Fe3 Ga2 In1 Nb3 Ni3 [Imm2, orthorhombic] | DFT (PBEsol) | magnetic moment: 0.40 Bohr magnetons per atom
NaAlSeS [C2] | DFT (PBEsol) | mean atomic volume: 22.8 Å^3/atom
B1 Ca1 P1 Pt2 [I4mm, tetragonal], on the lattice of CaCo2BP | DFT-LDA | average DOS within approximately ±0.2 eV of the Fermi level: 0.323 states/eV per atom
Ba1 Bi1 Ca1 O6 Sb1 [R3, rhombohedral] | DFT (r2SCAN) | static dielectric constant ε0: 23.6
intermetallic Nb₈Ga [Fmmm, orthorhombic] | PBEsol+DMFT | largest screened d-shell local moment in the paramagnetic phase: 0.143 Bohr magnetons | largest instantaneous d-shell magnetic moment: 1.745 Bohr magnetons | quasiparticle mass renormalization: 1.116
CsLuGaF₇ (cesium lutetium gallium fluoride) [Amm2, orthorhombic] | SOGGA | formation energy: -3.15 eV per atom
InGa₂AlP₄ (indium gallium aluminum phosphide) [I-4, tetragonal] | DFT (PBEsol) | mean atomic volume: 21.4 Å^3/atom
LiAlO₂ (lithium aluminum oxide) [P3m1, trigonal] | B1WC | theoretical band gap Eg: 7.30 eV
K₂GaYO₄ (potassium gallium yttrium oxide) [P2/m, monoclinic] | hybrid DFT (HSE06) (remark: doubtful: two programs disagree under PBEsol) | lowest zone-center optical phonon frequency (negative if imaginary): -51.57 cm⁻¹
intermetallic ZrZnGa [C2/m, monoclinic], on the lattice of ZrAuGa | hybrid DFT (HSE06) | theoretical band gap Eg: 0.00 eV
H2 Hf1 S1 [R3m, rhombohedral] | DFT (r2SCAN) | cell parameter a: 3.409 Å | c-axis lattice parameter: 12.97 Å | crystallographic density Dx: 8.115 g/cm3 | average nearest-neighbor distance: 2.115 Å
chalcopyrite AgTlSe2 [I-42d] | DFT (PBEsol) | bulk modulus B0: 50 GPa
Ag1 B1 Se2 [Cc, monoclinic], at 8 GPa | PET-MAD-S 1.6 (machine-learned potential) (remark: doubtful; without LO-TO splitting) | highest phonon wavenumber at q = 0 (without LO–TO splitting): 685 cm⁻¹
Hg2 Pb3 Se1 Te4 [R-3m, rhombohedral] | PBEsol0 | theoretical band gap Eg: 0.39 eV
Pb1 S1 Se1 Sn1 [R3m, rhombohedral], +1.6% biaxial strain in the (0001) plane | DFT (PBEsol) | mean atomic volume: 26.4 Å^3/atom
Cs1 H1 Se1 [R3m, rhombohedral] | PET-OMAD-S (machine-learned potential) | second-order elastic constant C11: 20.92 GPa | second-order elastic constant C12: 9.33 GPa | second-order elastic constant C13: 7.21 GPa | second-order elastic constant C33: 8.71 GPa | second-order elastic constant C44: 6.63 GPa
B4P2AsSb [R3m], at 12 GPa | OFR2 | theoretical smallest valence-to-conduction band gap at the same k-point: 1.831 eV
intermetallic LaCd [R-3m, rhombohedral] | PET-MAD-S 1.6 (machine-learned potential) | mean atomic volume: 30.1 Å^3/atom [observed: LaCd (Pm-3m): volume 29.89 Å³/atom (diffraction)]
intermetallic NiCu₄Al₅ [P4/mmm, tetragonal] | DFT (PBEsol) | bulk modulus B0: 140 GPa
Al4 As1 In1 P4 [R3m, rhombohedral], +1% uniaxial strain along [1-100] | DFT (r2SCAN) | static dielectric constant ε0: 10.2
Cd₂HgZn₃Te₆ (cadmium mercury zinc telluride) [P3m1, trigonal] | r2SCAN+SOC | mean atomic volume: 31.8 Å^3/atom
Bi1 O2 S2 Sb1 [Cmcm, orthorhombic] | DFT (r2SCAN) | theoretical band gap Eg: 0.32 eV
Se4 Te1 Zn5 [C2/m, monoclinic] | DFT (r2SCAN) | average DOS within approximately ±0.2 eV of the Fermi level: 0.107 states/eV per atom
CsAu₂F₃ (cesium gold fluoride) [Immm, orthorhombic], on the lattice of CsAg2F3 | PET-MAD-S 1.6 (machine-learned potential) (remark: without LO-TO splitting) | highest phonon wavenumber at q = 0 (without LO–TO splitting): 272 cm⁻¹